crystal & space group & functional & remark & volume [Å3/atom] & expt. \\
\hline
Na₂LiRh₃O₆ & #12 & r²SCAN & - & 10.3 & - \\
C54 TiSi2 & Fddd & PBE & - & 14.2 & volume 14.14 Å³/atom (diffraction) \\
W2NbVO8 & Cmm2 & MACE-MPA-0 (machine-learned potential) & doubtful: it relaxed to a cell whose proportions differ from the given one's by over 8% & 12.0 & - \\
SnPb₃SSe₂Te & #47 & LDA & - & 27.2 & - \\
Cd₂ZnHgSSe₃ & #6 & PBE & - & 27.3 & - \\
Bi₄Sb₂Te₉ & #12 & PBE+D3(BJ) & - & 32.9 & - \\
CuPt-ordered In2PAs & R3m & PBEsol & - & 26.6 & - \\
Cs2SiCl6 & Fm-3m & LDA & - & 26.6 & - \\
HfTiN2 & P4/mmm & PBE & - & 10.7 & - \\
NiAgAl₃ & #156 & r²SCAN & - & 15.4 & - \\
ZnCd3Te4 & Pm-3m & PBEsol & - & 25.8 & - \\
CaCu5-type SrCu5 & P6/mmm & r²SCAN & - & 15.7 & volume 16.21 Å³/atom (diffraction) \\